Computed values

Zr4As5P3 [Pm] was studied in LDA, where its energy of formation equals -0.98 eV/atom. Within PBEsol, La3Ga2Al2Cl [Cm] (-0.8% uniaxial strain along [010]) is found to have a lattice constant a of 11.32 Å, a lattice constant b of 11.45 Å, a lattice constant c of 8.086 Å, a density of 5.715 g/cm³, a mean distance to the nearest neighbour of 2.770 Å and a shortest distance from Cl to its first shell of neighbours of 2.830 Å. Within PBE, TmHo3Mn8 [No. 8] is found to have a volume of 16.6 Å³/atom. Within SevenNet-0+D3(BJ) (machine-learned potential), HfZrI8 [No. 3] is found to have a bulk modulus of 12 GPa. Within PBE, Nb3VO8 [No. 10] (-3% biaxial strain in the (001) plane) is found to have a net moment of 0.20 μB/atom. Within PBEsol, Mg3VO4 [Pm-3m] is found to have an energy of formation of -2.47 eV/atom. body-centered cubic Al was studied in WC (remark: doubtful: it includes the strain energy of another functional's geometry), where its energy relative to the hcp structure equals 65.33 meV/atom. An ultrathin sheet of WMoO6 was studied in rVV10 (remark: doubtful), where its ionization energy equals 8.89 eV. Within SCAN, ZrSe2 [No. 225] is found to have a mean Fermi velocity of 3.339 10⁵ m/s. layered α-LiAlO2 (+1% biaxial strain in the (11-20) plane, other dimensions held) was studied in PET-MAD-S 1.6 (machine-learned potential), where its energy relative to the unstrained cell equals 1.845 meV/atom and its mean in-plane stress, positive in tension equals 3.611 GPa. Within r2SCAN, TiIrSi2 [No. 123] is found to have a density of states within about 0.2 eV of the Fermi level of 0.461 states/eV per atom and a mean Fermi velocity of 4.826 10⁵ m/s. BaAl2HfO6 [No. 146] was studied in PBE, where its volume equals 11.6 Å³/atom. Within HSE06@PBE, Hf3ZrO8 [No. 1] (+1.5% biaxial strain in the (001) plane) is found to have a computed smallest direct gap of 6.233 eV. Within MS2, Li3As [No. 194] is found to have a volume of 15.6 Å³/atom. As measured, it has a volume of 16.27 Å³/atom (diffraction). HfO2 [P42/nmc] (+4.5% biaxial strain in the (001) plane, other dimensions held) was studied in PBEsol, where its mean in-plane stress, positive in tension equals 23.96 GPa. ZrN [No. 194] was studied in r2SCAN, where its energy of formation equals -1.95 eV/atom. In the lab, ZrN (Fm-3m) shows a formation enthalpy of -87 kcal/mol (298 K).